Calculated properties

DFT-PBEsol gives indium aluminum oxide (In₆Al₂O) (space group Fm-3m) an atomic volume of 22 Å^3/atom.

DFT-HSE06 predicts that Ca₂USb₂O₁₀ (space group C2/m) has an average Sb-site bond length (4 nearest neighbors) of 1.925 angstrom.

DFT-r2SCAN predicts that lutetium indium carbide (Lu₃InC) (space group Pm-3m) has an atomic volume of 22 Å^3/atom.

DFT-r2SCAN predicts that barium zinc silicide (BaZn₂Si) (space group R3m) has an atomic volume of 24 Å^3/atom.

SCAN predicts that Fe2AlB2 (space group Cmmm) (+3.6% uniaxial strain along [100]) has a N(E) within ~0.2 eV of EF of 0.176 states/eV per atom, a spin polarization around the Fermi energy of 38.29 % and a highest spin magnetic moment among all atomic sites of 1.591 μB. Experiment gives unstrained Fe2AlB2 (Cmmm) an ordered moment of 1.3 μB (for Fe, 8 K, neutron powder diffraction).

rev-vdW-DF2 gives 1T-NbSe₂ (under +1.5% shear between [0001] and [11-20]) a N(E) within ~0.2 eV of EF of 0.582 states/eV per atom, an average electron speed at the Fermi level of 4.805 10⁵ m/s, a strain energy per atom of 0.296 meV per atom and a tangential stress of 0.303 GPa.

rev-vdW-DF2 predicts that Al2Ga2SSe5 (space group Cm) has a formation energy per atom of -0.7 eV atom⁻¹.

MS2 gives PtAuBi2 (space group P-3m1) a formation energy per atom of -0.2 eV atom⁻¹.

rVV10 gives C₄H₂₀B₄I₂N₂O₆ (space group P-1) (at a pressure of 3 GPa) (remark: doubtful) a conduction-band effective mass of 8.78 m_e.

TM predicts that TiV4Mo (space group Cmmm) has an atomic volume of 14 Å^3/atom.

DFT-r2SCAN predicts that magnesium lead zinc telluride (MgPb₂ZnTe₄) (space group R3m) (remark: doubtful: it includes the strain energy of another functional's geometry) has a formation energy per atom of -0.5 eV atom⁻¹.

DFT-HSE06 gives V2Sn3S6Se4 (space group P3m1) (remark: doubtful) a calculated band gap Eg of 0.5 eV.

PET-OMAD-S (machine-learned potential) gives TaNb₃Ni₈ intermetallic (space group P3m1) (-0.5% equibiaxial strain in (10-10)) a strain energy per atom of 0.644 meV per atom and a mean in-plane stress σ∥ (positive = tensile) of -1.636 GPa.

MACE-MPA-0 (machine-learned potential) gives PdAuAl2 (space group P-3m1) (on the lattice of PdAuIn2) a bulk modulus K of 26 GPa.

DFT-r2SCAN predicts that a sheet of Hf3TiTe8 has a ⟨dNN⟩ of 2.848 angstrom, a vertical distance between the top and bottom atoms of 3.522 angstrom, a lattice parameter along the a axis of 3.960 angstrom, a unit-cell parameter b of 13.70 angstrom and an average Te-site bond length (3 nearest neighbors) of 2.865 angstrom.

DFT-PBEsol predicts that TaAu intermetallic (space group P4/mmm) has a N(E) within ~0.2 eV of EF of 0.661 states/eV per atom, an average electron speed at the Fermi level of 6.280 10⁵ m/s, a polycrystalline shear modulus in the Voigt-Reuss-Hill approximation of 83.22 GPa, a Hill-averaged Young's modulus of 221.5 GPa, an elastic constant C11 of 316.7 GPa and an elastic constant C12 of 144.8 GPa.